DFT results

Compound	Space group	Case	Theory	Remark	Result	experimental value
B3PAsSb	#8	+0.8% [100] uniaxial strain	HLE17	-	calculated smallest direct gap 1.592 eV	-
Ag2Sr2PSb	#38	-	r²SCAN	-	volume 26.1 Å³/atom	-
SiGe3	R3m	+3% biaxial strain in the (0001) plane	r²SCAN50	-	calculated smallest direct gap 2.374 eV; energy relative to the unstrained cell 26.03 meV/atom; mean in-plane stress, positive in tension 6.163 GPa	-
Au3V	#139	-	optPBE-vdW	not the ground state; without LO-TO splitting	top optical phonon 170 cm-1	-
Si3Te4	#166	-	DFT-LDA	-	energy of formation 0.07 eV/atom	-
Pb5C3Ge2	I-4m2	-	WC	-	energy of formation 1.10 eV/atom	-
Sn2SiGe3	#8	-	HSE	-	calculated band gap 0.39 eV	-
Sr4SnTe5	R-3m	-	PET-MAD-S 1.6 (machine-learned potential)	-	volume 36.6 Å³/atom	-
ZnCdMg2O4	#166	-	GGA-PBEsol	-	static permittivity 16.3	-
Hf2O	P-3m1	-	PET-OMAD-S (machine-learned potential)	-	volume 15.0 Å³/atom	-
MgPtCuIn	F-43m	-	HSE	-	calculated band gap 0.00 eV	-
RbCsH2I4	#97	-	DFT-LDA	doubtful: it includes the strain energy of another functional's geometry	energy of formation -1.07 eV/atom	-
CaNiF6	R-3	+4.5% uniaxial strain along [1-100], other dimensions held	r²SCAN+rVV10	-	energy relative to the unstrained cell 4.228 meV/atom; uniaxial stress, positive in tension 2.276 GPa	-
LiCa2AgBr6	R3	-	GGA-PBEsol	doubtful	hole mass (harmonic mean over directions) 2.751 m_e	-
NbOClBr2	#5	-2.4% uniaxial deformation along [100], cell otherwise fixed	TASK	-	calculated band gap 2.70 eV	-
ScHg2CuSe4	#82	-	ωB97X	-	volume 27.2 Å³/atom	-
SnPbIn2Rb2	#99	-	HISS	-	shear modulus (Hill average) 8.75 GPa; Young's modulus (Hill average) 22.55 GPa; elastic constant C11 37.88 GPa; elastic constant C12 22.36 GPa; elastic constant C13 8.00 GPa; elastic constant C33 21.36 GPa	-
MnP-type VS	-	(001) biaxial strain, ε = +1%	HSE	-	calculated band gap 0.00 eV	-
Fe3Ge	Pm-3m	-1.6% biaxial strain in the (001) plane	SevenNet-l3i5 (machine-learned potential)	-	energy relative to the unstrained cell 2.601 meV/atom; mean in-plane stress, positive in tension -2.219 GPa	-
Sn3Ru6TaZr2	#65	-	HSE	-	calculated band gap 0.00 eV	-
Rh4TiCd3	#123	-	GGA-PBEsol	-	elastic constant C33 211.3 GPa; elastic constant C44 91.61 GPa; Poisson's ratio (Hill average) 0.346; longitudinal speed of sound in a polycrystal 4.910 km/s; transverse speed of sound in a polycrystal 2.381 km/s; elastic Debye temperature 319.8 K	-
HfCdCu2Se2Te2	#42	(001) biaxial strain, ε = +0.5%	HSE	-	calculated smallest direct gap 1.703 eV	-
H2AlCl5	#1	-	rVV10	-	energy of formation -1.13 eV/atom	-
TiTa2ZrB4	#25	-	GGA-PBEsol	without LO-TO splitting	top optical phonon 710 cm-1	-
L12 InAg3	-	-	HSEsol	-	lowest optical phonon at the zone centre (negative if imaginary) 99.17 cm⁻¹	-
LiO2Cl	#63	external pressure of 1 GPa	r²SCAN+rVV10	-	volume 12.9 Å³/atom	LiO2Cl (P42/ncm) at ambient pressure: volume = 14.35 Å³/atom (293 K, diffraction)
PtZnSrO4	#10	-	r²SCAN+D3(BJ)	-	highest zone-centre vibration of the computed cell 558.7 cm⁻¹; energy of mixing from Zn2PtO4 and Sr2PtO4 in the Cmmm structure -33.37 meV/atom	-
Ru2LaGe2	#139	-	r²SCAN+SOC	-	volume 18.8 Å³/atom	-
Hf2S3Te	P3m1	-	vdW-DF-C09	-	lowest optical phonon at the zone centre (negative if imaginary) 29.40 cm⁻¹	-
MoSSe	Cm	-	r²SCAN+D3(BJ)	-	volume 19.2 Å³/atom	-
WTiGe	#107	-	HSE	-	elastic constant C13 122.0 GPa; elastic constant C33 412.0 GPa; elastic constant C44 105.9 GPa; Poisson's ratio (Hill average) 0.265; longitudinal speed of sound in a polycrystal 5.695 km/s; transverse speed of sound in a polycrystal 3.221 km/s	-
SnTlI3	#148	-	MVS	doubtful	mean electron mass 0.61 m_e	-